Mo₃WSe₄S₄ in Cm, No. 8 by HSE06+D3(BJ) (remark: doubtful: it includes the strain energy of another functional's geometry) => energy relative to the composition-weighted average of Mo₃WS₈ and Mo₃WSe₈ in their Imm2 forms 0.753 meV per atom
C40 VSi2 in P6422 by DFT (PBEsol) => density of electronic states g(E) within roughly 0.2 eV on either side of the Fermi level 0.589 states/eV per atom
ZrSc₃Ir₆In₄ in Pm, No. 6 by DFT (PBEsol) => mean atomic volume 18.2 Å³/atom
MnIn2GeO6 in R3 by HISS => computed electronic gap between occupied and empty levels 2.887 eV, max. atomic spin moment ms 4.372 Bohr magnetons
K₄Cu₂AsSb in Amm2, No. 38 by M06-HF => computed largest energy gap near the Fermi level 5.786 eV, computed electronic gap between occupied and empty levels 5.786 eV
silver arsenate in P-1, No. 2, neutral vacant Ag site (Va_Ag) (site 1 of 4), cell size N_atoms = 32 by AM05 => computed largest energy gap near the Fermi level 0.285 eV, computed electronic gap between occupied and empty levels 0.000 eV [experiment: undoped Ag3AsO4 (P-43n): band gap 1.55 eV (powder, diffuse reflectance)]
Co4Ga3Ge in P4/mmm by DFT (PBEsol) (remark: doubtful: the average over energy may be far from the value at the Fermi level itself, and can even change the other way) => spin polarization ratio near the Fermi energy 13.15 %
NiAlP in F-43m, No. 216, (110) surface, 11.5 Å thick by hybrid DFT (HSE06) => density of electronic states g(E) within roughly 0.2 eV on either side of the Fermi level 0.119 states/eV per atom
NbAu in Cmme, (100) surface, 3.6 Å film by DFT (PBEsol) => density of electronic states g(E) within roughly 0.2 eV on either side of the Fermi level 0.797 states/eV per atom
K₂LiSb in Cmcm, No. 63, neutral vacant Li site (Va_Li), pure-element reservoirs, 32-atom supercell by r²SCAN+rVV10 (remark: doubtful: it includes the strain energy of another functional's geometry) => defect formation enthalpy ΔHf 1.60 eV
CoNi₂Al₄ in R-3m, No. 166, (0001) surface, 6.5 Å thick by r²SCAN+rVV10 => γ_surf 1.99 J/m^2
Ta6W5Mo in Immm, (010) surface, 6.8 Å film by hybrid DFT (HSE06) => computed band gap 0.00 eV
Ir2ZnAl in P4/mmm, neutral Al-on-Zn antisite, 32-atom cell, from the pure elements by r²SCAN+D3(BJ)-ATM (remark: doubtful: it includes the strain energy of another functional's geometry) => defect formation enthalpy ΔHf -1.84 eV
Hf4CoP in P4/mcc, (101) surface, 6.1 Å film by DFT (r2SCAN) => mean nearest-neighbor separation 2.586 angstrom, extent of the slab's atomic coordinates along the surface normal 4.642 angstrom, shortest interatomic contact 2.512 angstrom
Ti₄PtZn in P4/mmm, No. 123, (110) surface, 8.8 Å thick by WC => work function Φ 4.22 eV
Fe₃Co₃Ni in Fmm2, No. 42 by DFT (r2SCAN) => computed band gap 0.00 eV
aluminum diboride in P6/mmm, No. 191 by DFT (PBEsol) => mean atomic volume 8.5 Å³/atom
Mo₅B₂As in I4/mcm, No. 140 by r²SCAN+SOC => mean atomic volume 12.8 Å³/atom
zinc sulfide in P3m1, No. 156, Sn substituting for S (Sn_S) (site 8 of 8), Sn doping level: 4.17% by DFT (PBEsol) (remark: doubtful) => net spin magnetization integrated over the cell 0.119 Bohr magnetons, max. atomic spin moment ms 0.021 Bohr magnetons
Ba₂MgZn₃Al₄ in P-4m2, No. 115, neutral Zn antisite on the Al site (Zn_Al) (site 1 of 3), cell size N_atoms = 30 by hybrid DFT (HSE06) => density of electronic states g(E) within roughly 0.4 eV on either side of the Fermi level 0.448 states/eV per atom
Ca₂Ag₂Zn in C2/m, No. 12 by DFT (r2SCAN) => density of electronic states g(E) within roughly 0.4 eV on either side of the Fermi level 0.496 states/eV per atom
TaW4N5 in P-6m2 by HISS => density of electronic states g(E) within roughly 0.4 eV on either side of the Fermi level 0.369 states/eV per atom
PtPb2 in I4/mcm by SevenNet-l3i5 (machine-learned potential) => E_form -0.16 eV per atom
Ge₅C₃ in I-42m, No. 121 by DFT (r2SCAN) => density ρ 5.808 g cm⁻³, mean nearest-neighbor separation 2.056 angstrom, a-axis lattice constant 4.866 angstrom, lattice parameter c 9.639 angstrom, mean nearest-neighbour (NN) distance of germanium for a coordination number of 3 2.094 angstrom
Ag₃Cu₂Al₃ in R3m, No. 160 by HSE12s => computed band gap 0.00 eV
NbTi₅C₆ in C2/m, No. 12 by hybrid DFT (HSE06) => density of electronic states g(E) within roughly 0.4 eV on either side of the Fermi level 0.152 states/eV per atom
Au₈Ag₃ in C2/m, No. 12, (100) surface, 8.8 Å thick by DFT (r2SCAN) => mean nearest-neighbor separation 2.834 angstrom, extent of the slab's atomic coordinates along the surface normal 8.019 angstrom, shortest interatomic contact 2.762 angstrom
pyrite-type SiN₂, F substituting for N (F_N), sublattice concentration 1/16 by RS-DDH => computed largest energy gap near the Fermi level 5.866 eV, computed electronic gap between occupied and empty levels 5.866 eV
BaAgBiSe₃ in P2₁/m, No. 11, (010) surface, 6.4 Å thick by DFT (r2SCAN) => electron affinity (EA) 3.49 eV
Ba₂SH₂ in P-3m1, No. 164 by DFT (PBEsol) => mean atomic volume 24.8 Å³/atom
BaPd5Au7 in C2 by DFT (r2SCAN) => a-axis lattice constant 10.85 angstrom, cell length b 9.339 angstrom, lattice parameter c 5.508 angstrom
Sr₂In₃ in C2/m, No. 12, Ag substituting for In (Ag_In) (9-fold site), sublattice concentration 1/18 by hybrid DFT (HSE06) (remark: doubtful: it includes the strain energy of another functional's geometry) => energy of substitution 0.33 eV